Simulation summary

Compound  Space group  Case  Functional  Theoretical VBM–CBM gap [eV]  measured
NaYO2  P63/mmc  -2% uniaxial strain along [11-20]  HSE06 hybrid DFT  5.61  -
magnesium lanthanum nitride MgLa3N  Pm-3m, #221  on the lattice of MgY3N  HSE06 hybrid DFT  0.00  -
BaZnOSe  P6_3mc, #186  -  DD-r2SCANH+SOC  3.67  -
intermetallic ZrRhNiCu  Pmmm, #47  +4.5% uniaxial strain along [001]  HSE06 hybrid DFT  0.00  -
Pb2SSe  I-42d, #122  -  DFT-LDA  0.15  PbS0.5Se0.5 (alloy, Fm-3m): band gap = 0.33 eV (300 K)
CoAs2  P21/c  +1% uniaxial strain along [010], other dimensions held  LC-ωPBE  3.86  unstrained CoAs2 (P21/c): band gap = 0.35 eV (thermal gap, approximate)
magnesium tin telluride MgSnTe2  R-3m, #166  at 0.5 GPa  r2SCAN meta-GGA  0.00  -
titanium indium nitride Ti6In2N  P-3m1, #164  -  HSE06 hybrid DFT  0.00  -
Ca3ZnO4  Cmmm  -0.8% uniaxial strain along [001]  DD-RSH-CAM  6.14  -
magnesium niobium oxide Mg3Nb2O8  R-3m, #166  on the lattice of Mg3V2O8  revM11  11.86  -
intermetallic Pt2Sn  I4/mmm, #139  -  LAK  0.00  -
Ba2OBrI  C2/m, #12  -  AM05  3.53  -
intermetallic RhPt2Sn  P4/mmm, #123  +2.4% uniaxial strain along [110], other dimensions held  r2SCAN meta-GGA  0.00  -
SrYGa4  I-4m2  -  DFT-LDA  0.00  -
Ru2CuAl  P4mm  -  HSE06 hybrid DFT  0.00  -
scandium indium nitride Sc2InN3  P-3m1, #164  -2.4% biaxial strain in the (0001) plane  WC  0.76  -
intermetallic Ni3Sn  Pm-3m, #221  on the lattice of Ni3Ga  WC  0.00  unstrained Ni3Sn (P63/mmc): band gap = 0 eV (a metal, no gap)
NiAs-type aluminum monophosphide  P6_3/mmc, #194  at 4 GPa  HSE06 hybrid DFT  0.00  AlP (zincblende, F-43m) at ambient pressure: band gap = 2.42 eV (300 K, indirect)
intermetallic CaHf2Ir2  Fmmm, #69  -  DFT (PBEsol)  0.00  -
MgPb2I6  C2/m  -  HSE06 hybrid DFT  3.16  -
CuBO2  C2/c, #15  -  HSE06+D3  3.65  -
dialuminum tritelluride  Cm, #8  -  LMBJ  1.27  Al2Te3 (phase not stated): band gap = 2.5 eV
Fr4AuBr3  Cmmm  -  HSE06 hybrid DFT  3.61  -
intermetallic TaW4  I4/m, #87  -  HSE06 hybrid DFT  0.00  -